Simulation summary

orthorhombic Ba2SbCl [Pnma] / r2SCAN+rVV10 / formation energy: -2.0 eV per atom
RbKO [Pnma], gap: HSE06, wavelength: 589, thickness: 500 / an independent-particle absorption spectrum (r2SCAN+rVV10, shifted to HSE06's gap) / Abbe number: 24.6
rhombohedral ScTiO3 [R-3] / r2SCAN / density: 4.22 g/cm³ / energy above competing phases: 57 meV/atom / cohesive energy: 6.90 eV/atom
tetragonal Ca2Cl3F [P42/mcm] / DD-r2SCANH / theoretical band gap: 7.2 eV
rhombohedral Na3Cr4O8 [R-3m] / HSE06 / band gap by HSE06: 1.31 eV
orthorhombic YPtGa4 [Cmcm] / r2SCAN / theoretical band gap: 0.0 eV
monoclinic CaSi2O5 / r2SCAN / shear modulus: 77 GPa / Young's modulus: 201 GPa
cubic Cs2BiCl6 [Fm-3m] / r2SCAN+U / net magnetic moment: 0.0 μB per atom
trigonal MnAg4 [P-3m1] / r2SCAN / net magnetic moment: 0.0 μB per atom
tetragonal K2MnBr6 [I4/m] / r2SCAN+U+rVV10 / volume: 29 Å³ per atom
CsTmMo2O8 [Pccm] / HSE06 (remark: 4f levels left out) / theoretical band gap: 5.0 eV
orthorhombic Cs5U2S4ICl8 [Immm] / r2SCAN+rVV10 / formation energy: -2.0 eV per atom
monoclinic AgCoF5 [C2/m] / r2SCAN+U / formation energy: -1.8 eV per atom
tetragonal Ba2Cu3O4Br2 [I4/mmm] / PBE / formation energy: -1.4 eV per atom
tetragonal CsReH7 [P4/mmm] / r2SCAN / formation energy: -0.1 eV per atom
tetragonal CuAlCl4 [I-4], wavelength: 1550 / crystal optics for second-harmonic generation (r2SCAN+rVV10's bands, shifted to HSE06's gap) / birefringence at 1550 nm: 0.033 / shortest phase-matched harmonic: 420 nm
double perovskite LiLa2RuO6 / r2SCAN / spin polarisation of a current along its best direction: 0.0 % / largest altermagnetic splitting: 0.00 eV / mean altermagnetic splitting: 0.000 eV / lead of the best altermagnetic order over the best other: -2.0 meV per magnetic atom
rhombohedral ScNb7O12 [R3] / DD-r2SCANH with spin-orbit coupling / theoretical band gap: 1.7 eV
cubic MnGa4 [Im-3m] / PBE / volume: 18 Å³ per atom
rhombohedral Mn2TiO4 [R3m] / r2SCAN+U / largest atomic moment: 4.07 μB / magnetisation: 0.00 T / lead of parallel spins over the best other order: -49 meV per magnetic atom [experimental value: Mn2TiO4 (inverse spinel, Fd-3m): saturation moment per atom 0.071 μB (0 K); Mn2TiO4 (α, P4122): ordered moment 4.9 μB (for Mn, Mn I site, neutron diffraction)]
AgTa(BO3)2 [R-3] / r2SCAN / density: 6.00 g/cm³ / energy above competing phases: 40 meV/atom / cohesive energy: 6.42 eV/atom
orthorhombic LiOsSi [Pnma] / r2SCAN / density: 9.18 g/cm³ / cohesive energy: 5.13 eV/atom / states at Fermi level: 0.266 per eV per atom
tetragonal Ra3Mo2O5N2 [I4/mmm] / r2SCAN / density: 8.43 g/cm³ / energy above competing phases: 97 meV/atom / cohesive energy: 5.33 eV/atom
Ca3La2Sb3As [P63/mcm] / r2SCAN / net magnetic moment: 0.0 μB per atom
ScTi6Cl14 [P1] / r2SCAN+U+rVV10 / net magnetic moment: 0.0 μB per atom
monoclinic Nd2CoCrO6 [P21/c] / r2SCAN (remark: 4f moments left out) / largest atomic moment: 2.35 μB / magnetisation: 0.31 T / lead of parallel spins over the best other order: 28 meV per magnetic atom
rhombohedral LuInN2 [R-3m] / HSEsol / net magnetic moment: 0.0 μB per atom
orthorhombic Na2CuAlAs2 [Pccm] / DD-r2SCANH with spin-orbit coupling / excess of the least direct gap over the band gap by DD-r2SCANH: 0.00 eV
HoMn3N3 [Cm] / r2SCAN / volume: 12 Å³ per atom
half-Heusler LuPdSb [F-43m] / r2SCAN / bulk modulus: 102 GPa
Gd4Au5Sn3 [P-43m] / r2SCAN / largest atomic moment: 7.10 μB / magnetisation: 1.11 T / size of the spin polarisation at Fermi level: 86 % / lead of parallel spins over the best other order: 7 meV per magnetic atom
tetragonal ZnIn2Te4 [I-4] / HSE06 / theoretical band gap: 1.6 eV [experimental value: band gap 1.4 eV (roughly, a direct gap, at an unstated temperature, by optical absorption)]